First-principles data

compound, space group, system, measured, method, result
PdCo, #187, -, "Co0.5Pd0.5 (alloy, Fm-3m): ordered moment 1.97 μB (for Co, magnetic diffuse neutron scattering)", PBEsol, density of states within about 0.2 eV of the Fermi energy 1.026 states/eV per atom; average Fermi velocity 3.325 10⁵ m/s; spin polarization near E_F -73.88 %; highest spin moment of any atom 1.922 μ_B
Ru3Ni, Cmc21, "(110) surface, 9.0 Å film", -, r2SCAN, density of states within about 0.2 eV of the Fermi energy 1.391 states/eV per atom
SnInAg, #156, -, -, PBE+SOC, density of states within about 0.2 eV of the Fermi energy 0.445 states/eV per atom
rock-salt TiN, Fm-3m, "(001) surface, 12.8 Å film", -, PBE, density of states within about 0.2 eV of the Fermi energy 0.372 states/eV per atom